Calculated properties

Q: What does GGA-PBE give for orthorhombic TmCr6Sb6 in Cmcm, no. 63?
A: The atomic volume is 18.5 A^3/atom.

Task: estimate the MACE-MPA-0+D3(BJ) (machine-learned potential) result for tetragonal AgO4I in I-42m, no. 121.
Answer: Hill shear modulus 5.07 GPa, Hill Young's modulus EH 13.67 GPa, elastic tensor component C11 40.16 GPa, elastic tensor component C12 36.14 GPa, elastic tensor component C13 13.43 GPa and elastic tensor component C33 7.98 GPa

Q: What does HSEsol give for trigonal InBiS2 in P3m1, no. 156?
A: The calculated bandgap is 1.42 eV.

Q: What does GGA-PBEsol give for orthorhombic In4SbBi3 in Amm2, no. 38 (uniaxial [010] strain of +0.8%)?
A: The atomic volume is 28.9 A^3/atom.

Task: estimate the PET-OMat-S (machine-learned potential) result for rhombohedral TaNb2VN4 in R3m, no. 160.
Answer: atomic volume 10.6 A^3/atom

Q: What does GGA-PBE give for rhombohedral Ca3AsPO8 in R3m, no. 160 (uniaxial [11-20] strain of +3%)?
A: The calculated bandgap is 4.23 eV.

Task: estimate the PET-OMat-S (machine-learned potential) result for orthorhombic TiGeSi in F222, no. 22.
Answer: atomic volume 15.2 A^3/atom

When WS2 (P63/mmc) is measured, the band gap is 1.3 eV (single crystal, p-type).
Q: What does PBE+D3(BJ) give for WS2 in P63/mmc (-3% biaxial strain in the (0001) plane, other dimensions held)?
A: The calculated bandgap is 0.89 eV.

Task: estimate the GGA-PBE result for tetragonal YPbPSe in P4/mmm, no. 123.
Answer: B0 66 GPa

Task: estimate the GGA-PBE result for Sn2HfTiO6 in Fm-3m.
Answer: harmonic mean of the directional hole effective masses 0.371 m_e

Q: What does MACE-MPA-0 (machine-learned potential) give for MnVPAs in P3m1?
A: The elastic tensor component C44 is 165.4 GPa, the ν_VRH is 0.214, the vL (polycrystal) is 6.123 km/s, the shear sound speed (polycrystalline) is 3.692 km/s and the Debye temperature (elastic) is 506.1 K.

Task: estimate the SevenNet-0 (machine-learned potential) result for rhombohedral YInGa2O6 in R3, no. 146 (+3% biaxial strain in (10-10), no Poisson relaxation).
Answer: elastic strain energy 21.79 meV/atom and average in-plane normal stress (+ tensile, − compressive) 9.001 GPa

Q: What does GGA-PBE give for rhombohedral ordered Sn0.75Si0.25O2 in R-3, no. 148?
A: The elastic tensor component C13 is 88.55 GPa, the elastic tensor component C33 is 383.5 GPa, the elastic tensor component C44 is 83.31 GPa, the ν_VRH is 0.274, the vL (polycrystal) is 7.045 km/s and the shear sound speed (polycrystalline) is 3.933 km/s.

Task: estimate the PBE+D3(BJ) result for orthorhombic Al3In3N4P2 in Amm2, no. 38 (remark: doubtful: the cells may differ in a second way, such as a distortion that only some of them made, so their differences needn't come from the stated change).
Answer: formation energy per atom -0.11 eV per atom

When unstrained BaSnS2 (P21/c) is measured, the volume is 28.57 Å³/atom (diffraction).
Q: What does r²SCAN give for monoclinic BaSnS2 in P21/c, no. 14 (uniaxial [010] strain of -1%)?
A: The atomic volume is 29.5 A^3/atom.

When GaAlO3 (alloy, R-3c) is measured, the band gap is 6.45 eV (film, XPS energy-loss onset).
Q: What does HSE06@PBE give for rhombohedral GaAlO3 in R32, no. 155 (uniaxial [0001] strain of +3.6%)?
A: The calculated bandgap is 5.24 eV.

Task: estimate the r²SCAN result for L12 scandium trialuminide in Pm-3m, no. 221.
Answer: density of states within about 0.2 eV of the Fermi energy 0.301 states/eV per atom and mean magnitude of the group velocity on the Fermi surface 7.841 10⁵ m/s

Task: estimate the SevenNet-l3i5 (machine-learned potential) result for HfZnO3 in R32 (+1.5% uniaxial strain along [0001]).
Answer: atomic volume 12.1 A^3/atom

Q: What does EAM (force field) give for trigonal Zr3Ta2 in P3m1, no. 156 (remark: doubtful: it relaxed to a cell whose proportions differ from the given one's by over 8%; without LO-TO splitting)?
A: The maximum zone-center phonon frequency (no LO-TO splitting) is 191 cm⁻¹.

Task: estimate the GGA-PBE result for B2 RuHf in Pm-3m, no. 221.
Answer: density of states within about 0.2 eV of the Fermi energy 0.231 states/eV per atom, mean magnitude of the group velocity on the Fermi surface 6.962 10⁵ m/s, Hill shear modulus 98.48 GPa, Hill Young's modulus EH 253.6 GPa, elastic tensor component C11 377.9 GPa and elastic tensor component C12 109.0 GPa

Task: estimate the HSE06@PBE result for tetragonal sodium carbide (NaC) in I41/acd, no. 142.
Answer: calculated bandgap 4.59 eV

Task: estimate the r²SCAN result for hexagonal WCu5 in P6322, no. 182 (under 6 GPa pressure).
Answer: density of states within about 0.4 eV of the Fermi energy 0.588 states/eV per atom

Q: What does HSE06 give for orthorhombic HfTiV2O8 in Imm2, no. 44 (biaxially strained by +1.6% in the (001) plane)?
A: The magnetic moment is 0.17 μ_B/atom.

Task: estimate the PET-OMat-S (machine-learned potential) result for hexagonal Ba3N in P63/mcm, no. 193.
Answer: atomic volume 45.7 A^3/atom